First-principles data

ordered Mg0.5Zn0.5S (#31) by r2SCAN => atomic volume 21.1 Å³ per atom
RbHgAuSe2 (P2/c) by r2SCAN+rVV10 => atomic volume 29.9 Å³ per atom
AgNiO(AsO4) (#2) by r2SCAN+U => atomic volume 12.0 Å³ per atom
ZrZnIn2 (#123) by r2SCAN => atomic volume 20.0 Å³ per atom
CuMg30ZnO32 (#123) by r2SCAN => atomic volume 9.3 Å³ per atom
Hg3PuTe2F6 (#12) by r2SCAN+rVV10 => atomic volume 19.4 Å³ per atom
Ni5Ge3 (Cmmm) by r2SCAN => atomic volume 11.7 Å³ per atom
InTi3S6 (#164) by r2SCAN+rVV10 => atomic volume 19.7 Å³ per atom
CaInBi4 (#63) by r2SCAN+rVV10 => atomic volume 31.4 Å³ per atom
Y2Mn2C3 (#12) by r2SCAN => atomic volume 13.4 Å³ per atom
Mg6Pd5Au (#65) by r2SCAN => atomic volume 16.0 Å³ per atom
FeNiIr2 (#12) by r2SCAN => atomic volume 13.0 Å³ per atom
VCoRh2 (#123) by r2SCAN => atomic volume 12.9 Å³ per atom
Sc3Hf3TiN8 (#166) by r2SCAN => atomic volume 11.8 Å³ per atom
Sc6Sb3AsSe2 (#12) by r2SCAN => atomic volume 22.9 Å³ per atom
RuPt3 (#123) by r2SCAN => atomic volume 14.8 Å³ per atom
Hf3Co6Al2 (Im-3m) by r2SCAN => atomic volume 14.0 Å³ per atom
Ti2MnIr2AgGa2 (P-4m2) by r2SCAN => atomic volume 14.7 Å³ per atom
HfF4 (C2/c) by r2SCAN => atomic volume 12.0 Å³ per atom; vs experiment: volume 11.89 Å³/atom (diffraction)
La3Ni3Zn (#63) by r2SCAN => atomic volume 21.0 Å³ per atom
Au3In (#194) by r2SCAN => atomic volume 18.4 Å³ per atom; vs experiment: Au3In (Pmmn): volume 17.98 Å³/atom (diffraction)
Na4ZnFeO6 (#5) by r2SCAN+U => atomic volume 10.8 Å³ per atom
VCrMn (#107) by r2SCAN => atomic volume 13.3 Å³ per atom
NaCaRh4Ge4 (#123) by r2SCAN => atomic volume 17.8 Å³ per atom
K3AgCo2Cl8 (#164) by r2SCAN+U+rVV10 => atomic volume 27.3 Å³ per atom
ZrAuZn11 (#12) by r2SCAN => atomic volume 15.0 Å³ per atom
Ba2AuZrTe5 (#36) by r2SCAN+rVV10 => atomic volume 33.0 Å³ per atom
NaAmW2O8 (I-4) by r2SCAN => atomic volume 13.2 Å³ per atom
FeRh6Cu (P4/mmm) by r2SCAN => atomic volume 13.4 Å³ per atom
LaPdIn (#62) by r2SCAN => atomic volume 24.1 Å³ per atom
BaY3Ru (#194) by r2SCAN => atomic volume 34.0 Å³ per atom
Li2Ti3S6 (#12) by r2SCAN => atomic volume 17.5 Å³ per atom